full-Heusler MnPd₂Sn by r2SCAN+rVV10 → volume 16.1 Å³ per atom [lab value: volume = 16.25 Å³/atom (diffraction)]
BeO in P42/mnm by DFT-r2SCAN → modulus of rigidity (Hill average) 138.2 GPa, E_Hill 339.6 GPa, elastic modulus C11 345.3 GPa, elastic modulus C12 135.5 GPa, elastic modulus C13 111.6 GPa [lab value: BeO (bromellite, P63mc): shear modulus = 162 GPa (298 K); BeO (phase not stated): Young's modulus = 345 GPa (substrate ceramic with traces of glass)]
InGa₂BSb₃P in Cm, monoclinic by MGGAC → calculated Eg 0.00 eV
MgV₂S₆ in C2/m, monoclinic, +3% biaxial strain parallel to (001), zero out-of-plane strain by DFT-PBEsol (remark: doubtful) → static dielectric constant 20.9
Ba₂TaSnO₆ in P4/mmm, tetragonal, +1.5% [110] uniaxial strain, lateral dimensions fixed by HISS → average DOS within approximately ±0.2 eV of the Fermi level 0.081 states/eV per atom, strain energy per atom 3.012 meV/atom, uniaxial tensile stress (negative in compression) 4.191 GPa
CsK2Bi in Fm-3m by DFT (LDA) → calculated minimum direct band gap 0.687 eV
Ag₂HPS₄ in P1, triclinic by PET-MAD-S 1.6 (machine-learned potential) → wavenumber of the lowest-lying optical phonon at the Brillouin zone centre (negative if imaginary) 42.72 cm⁻¹
Cu₄Zn₂Sn₂Se₇S in P1, triclinic by PBEsol+D3(BJ) (remark: doubtful: it includes the strain energy of another functional's geometry) → formation enthalpy -0.31 eV atom⁻¹
CaYCuZn in F4̄3m, cubic by r2SCAN+rVV10 → formation enthalpy -0.19 eV atom⁻¹
PbBeSnTe₃ in Imm2, orthorhombic by DFT-PBEsol (remark: without LO-TO splitting) → highest phonon wavenumber at q = 0 (without LO–TO splitting) 265 cm⁻¹
Ba3Mg3SbAs2H3 in R3 by N12 (remark: doubtful: it includes the strain energy of another functional's geometry) → formation enthalpy -0.61 eV atom⁻¹
SnPb3Se3Te in R3m by mBEEF → calculated Eg 1.28 eV